DFT results

With r2SCAN+D3(BJ), we obtain for V$_{5}$Te$_{2}$ (space group No. 139) (using the Ta$_{5}$Te$_{2}$ cell parameters) a mean distance to the nearest neighbour of 2.585 Å and a mean distance from the V site to its first shell of neighbours of 2.937 Å. With EAM (force field), we obtain for Fe$_{2}$Pt$_{3}$Co$_{7}$ (space group No. 12) a volume of 11.9 Å³/atom. With r2SCAN+D3(BJ), we obtain for C$_{10}$Cl$_{8}$ (space group No. 14) (remark: without LO-TO splitting) a top optical phonon of 1542 cm-1. With PBEsol+U, we obtain for TlNiAlF$_{6}$ (space group No. 149) (under biaxial strain of +3.6% in the (0001) plane, other dimensions fixed) a mean electron mass of 4.21 m_e. Calculations on RhNi$_{4}$ (space group No. 139) (under biaxial strain of +1% in the (001) plane) with rVV10 yield a volume of 12.0 Å³/atom. Calculations on Ni$_{2}$Ti$_{3}$Cu$_{3}$Al$_{2}$ (space group No. 6) with EAM (force field) yield a volume of 14.4 Å³/atom. Calculations on ordered ZrS$_{0.5}$Se$_{1.5}$ (space group No. 2) (using the Sn$_{2}$SSe$_{3}$ cell parameters) with HSE06+D3(BJ) yield a theoretical band gap of 1.14 eV. Calculations on PtGe$_{6}$S$_{2}$Se$_{5}$ (space group No. 12) (external pressure of 2 GPa) with PBEsol yield a lattice constant a of 12.71 Å, a lattice constant b of 3.794 Å, a lattice constant c of 11.68 Å, a density of 6.506 g/cm³, a mean distance to the nearest neighbour of 2.560 Å and a shortest distance from Ge to its first shell of neighbours of 2.553 Å. Calculations on SrCd$_{2}$YTe$_{4}$ (space group No. 10) with AM05 (remark: doubtful: it includes the strain energy of another functional's geometry) yield an energy of formation of -0.83 eV/atom. With BLYP, we obtain for PbTaNO$_{2}$ (space group No. 74) a hole mass (harmonic mean over directions) of 0.343 m_e. Calculations on Cs$_{2}$Eu$_{2}$AsSb (space group No. 99) with PBEsol+D3(BJ)+U+SOC yield a theoretical band gap of 1.00 eV. Calculations on TaPt$_{2}$Cu (space group No. 123) with HSE06 yield a density of states within about 0.2 eV of the Fermi level of 0.355 states/eV per atom and a mean Fermi velocity of 8.324 10⁵ m/s. Calculations on Cs3RhClF5 (space group Cm) with PET-MAD-S 1.6 (machine-learned potential) (remark: without LO-TO splitting) yield a top optical phonon of 486 cm-1. With DSH, we obtain for Se (space group No. 63) a theoretical band gap of 1.82 eV. As measured, Se (trigonal) has a band gap of 1.8 eV (300 K, direct). Calculations on Sb$_{3}$S$_{4}$ (space group No. 166) with vdW-DF3-opt2 yield a theoretical band gap of 0.00 eV. With WC, we obtain for Zr$_{2}$Pd$_{2}$InP (space group No. 122) a theoretical smallest direct gap of 0.502 eV. With HSE06, we obtain for wurtzite ZnTe (space group P63mc) (-3% biaxial strain in the (11-20) plane) a volume of 28.0 Å³/atom. Experimentally, unstrained ZnTe (P63mc) has a volume of 27.59 Å³/atom (diffraction). Calculations on CoB (space group Pnma) (+1.5% biaxial strain in the (100) plane) with r2SCAN yield a longest distance from B to its first shell of neighbours of 2.131 Å and a strain normal to the (100) plane of -1.490 %. With HSE06, we obtain for KAuPSe$_{3}$ (space group No. 12) (uniaxial strain ε = +2.4% along [100]) a theoretical band gap of 2.03 eV. In experiments on unstrained KAuPSe3 (C2/m), the band gap is 1.93 eV (powder, 295 K, diffuse reflectance absorption edge). With PBEsol, we obtain for PbGe$_{2}$SSe$_{2}$ (space group No. 44) a reflectance at 589 nm of 59.29 %, a refractive index at 589 nm of 5.609, an extinction coefficient at 589 nm of 3.381, a refractive index at 193 nm of 1.187 and an extinction coefficient at 193 nm of 1.721. With HSE06, we obtain for BaAu$_{2}$GeS$_{2}$Se$_{2}$ (space group No. 18) an energy of formation of -0.82 eV/atom. Calculations on CuGaO2 (space group Pna21) with mBJ yield a median energy of the optical transitions of 6.084 eV. With HSE06, we obtain for HgPbZn$_{2}$S$_{3}$Se (space group No. 8) (using the CdHgZn$_{2}$S$_{3}$Se cell parameters) a theoretical band gap of 1.06 eV. With HSE06, we obtain for Mg$_{2}$HfGeO$_{6}$ (space group No. 146) (uniaxial strain ε = +1.2% along [0001]) a theoretical band gap of 5.88 eV. Calculations on GaAl4As2Sb3 (space group I-4m2) (-1.5% biaxial strain in the (001) plane, other dimensions held) with DD-PBE0 yield a theoretical smallest direct gap of 1.460 eV. Calculations on YGaBr$_{6}$ (space group No. 225) with HSE06 yield a density of 3.540 g/cm³, a mean distance to the nearest neighbour of 2.564 Å, a lattice constant a of 10.62 Å and a mean distance from the Br site to its 2 nearest neighbours of 2.655 Å. With SCAN, we obtain for Na3LuCl6 (space group R3) a mean electron mass of 0.42 m_e. With HSE06+D3, we obtain for C$_{6}$HF$_{2}$N$_{3}$O$_{6}$ (space group No. 5) a volume of 12.7 Å³/atom. With optPBE-vdW, we obtain for Gd$_{3}$SnS (space group No. 221) a density of states within about 0.2 eV of the Fermi level of 1.433 states/eV per atom, a spin polarisation near the Fermi level of -47.48 % and a largest spin moment on one atom of 6.694 μB. With BEEF-vdW, we obtain for YZnGa (space group No. 187) a volume of 20.5 Å³/atom. Calculations on Fe5Pt4Ni (space group Pmmm) (+2.4% biaxial strain in the (001) plane) with PBEsol yield a net moment of 1.63 μB/atom. With rev-vdW-DF2, we obtain for CSe$_{2}$ (space group No. 64) a theoretical smallest direct gap of 1.884 eV.